First-principles data

* Zr2SnSiO8 [Pmmm]: rigid-ion Morse (force field) volume 11.5 Å3/atom
* delta-tantalum mononitride [Fm-3m, No. 225]: rVV10 (remark: doubtful) electronic DOS in a window of about ±0.2 eV centered on the Fermi energy 0.398 states/eV per atom
* Ti4C3 [R3m]: PBEsol volume 11.3 Å3/atom
* CsKCoF4 (cesium potassium cobalt fluoride) [P1, No. 1]: PBE+U E_f -2.73 eV/atom
* Sn3GeSe8 [P2/m, No. 10], uniaxially strained by -1% along [100]: PBE+D3(BJ) volume 24.6 Å3/atom
* MgCdGa4O8 (magnesium cadmium gallium oxide) [F-43m, No. 216], under biaxial strain of -2% in the (001) plane: PBE lowest optical-branch frequency at the BZ center (negative for an imaginary mode) 120.0 cm-1, one-third of the trace of the high-frequency dielectric tensor 4.097, mean long-wavelength refractive index 2.024, optical anisotropy Δn (ne − no) 0.013
* carbon dioxide [C2221, No. 20]: PBE (remark: doubtful) conduction-band effective mass 1.95 mₑ
* SrSnO3 [P3m1]: PBEsol calculated Eg 0.41 eV [lab value: SrSnO3 (Pnma): band gap 3.9 eV (powder, 295 K, UV-Vis-NIR reflectance)]
* cubic K2PtBr6 [Fm-3m]: r2SCAN (remark: doubtful) harmonic average of the effective mass of holes over crystal directions 1.104 mₑ
* vanadium(III) oxide chloride [Pmmn, No. 59], under biaxial strain of +1.5% in the (001) plane: r2SCAN+D3(BJ) lowest optical-branch frequency at the BZ center (negative for an imaginary mode) -508.7 cm-1
* calcium titanium oxide [Pm-3m, No. 221], lattice fixed to that of CaSnO3: PBE0 calculated Eg 3.79 eV [lab value: unstrained CaTiO3 (Pnma): band gap 3.62 eV]
* Ir2RhAl3 intermetallic [P4/mmm, No. 123]: PET-OMat-S (machine-learned potential) incompressibility 214 GPa
* PbZnSSe [P3m1, No. 156], uniaxially strained by -3% along [0001]: rev-vdW-DF2 average Poisson strain 0.077 %
* Sr2ZrRuO6 (strontium zirconium ruthenium oxide) [I4/m, No. 87], under biaxial strain of -3% in the (001) plane: PBEsol net magnetic moment μ 0.20 Bohr magnetons per atom
* YInN2 (yttrium indium nitride) [P21/m, No. 11], (010) in-plane biaxial strain of +3%, no out-of-plane cell relaxation: r2SCAN strain energy 27.42 meV per atom, ⟨σ∥⟩ (tension positive) 10.05 GPa
* In3Al2Sb5 [Imm2], on the lattice of Ga3Al2Sb5: r2SCAN avg. NN distance rNN 2.633 Å, avg. NN distance at the In site (4 neighbors) 2.721 Å
* Sb2S2Te [I4/mmm, No. 139], at a pressure of 4 GPa: PBEsol (remark: without LO-TO splitting) highest optical phonon frequency at Γ 314 cm-1
* yttrium oxychloride [P4/nmm, No. 129], lattice fixed to that of CeOCl: MACE-MPA-0 (machine-learned potential) (remark: without LO-TO splitting) highest optical phonon frequency at Γ 455 cm-1
* NbRu intermetallic [P4/mmm, No. 123]: PBEsol Debye temperature from elastic constants 328.0 K
* manganese chromite [F-43m, No. 216], under biaxial strain of -1% in the (001) plane: PBEsol+U largest single-site spin moment (m_max) 4.542 μB
* PZO [P4mm, No. 99], (001) in-plane biaxial strain of +2%, no out-of-plane cell relaxation: PET-MAD-S 1.6 (machine-learned potential) lowest optical-branch frequency at the BZ center (negative for an imaginary mode) -68.16 cm-1
* WC-type HfS [P-6m2]: LDA (remark: without LO-TO splitting) highest optical phonon frequency at Γ 330 cm-1
* WVN2 (tungsten vanadium nitride) [P4/mmm, No. 123]: LDA (remark: doubtful) net magnetic moment μ 0.05 Bohr magnetons per atom
* zirconium titanate [P-4m2, No. 115]: PBE (remark: doubtful) conduction-band effective mass 1.06 mₑ